{"compound": "rosiaite-type calcium metaantimonate", "observed": "band gap = 5.0 eV (powder, optical)", "method": "HSE06@PBE", "computed band gap [eV]": 4.59}
{"compound": "β-Si3N4", "space_group": "P63/m", "system": "+3.38% shear strain between [0001] and [1-100]", "observed": "unstrained Si3N4 (amorphous): band gap = 5.0 eV (298 K)", "method": "DD-RSH-CAM", "computed band gap [eV]": 6.99}
{"compound": "Cd2Si3GeO10", "space_group": "P-1", "method": "TASK", "computed band gap [eV]": 4.74}
{"compound": "Co3PtN", "space_group": "Pm-3m", "system": "+2% biaxial strain in the (001) plane", "method": "HSE12", "computed band gap [eV]": 0.00}
{"compound": "tetragonal K2HgSiSe4", "space_group": "I-42m", "system": "under uniaxial strain of +2.4% in the [001] direction, other dimensions fixed", "method": "HSE06", "computed band gap [eV]": 2.51}
{"compound": "orthorhombic tin cadmium selenide (SnCdSe2)", "space_group": "Pmmn", "system": "in the unit cell of SnZnSe2", "method": "sX-LDA", "computed band gap [eV]": 0.00}
{"compound": "orthorhombic intermetallic Ca6PtAg", "space_group": "Amm2", "system": "ε_[010] = +0.75%, uniaxial", "method": "HSE12+SOC", "computed band gap [eV]": 0.00}
{"compound": "trigonal intermetallic Y2ZrAg3", "space_group": "P-3m1", "method": "HSE06", "computed band gap [eV]": 0.00}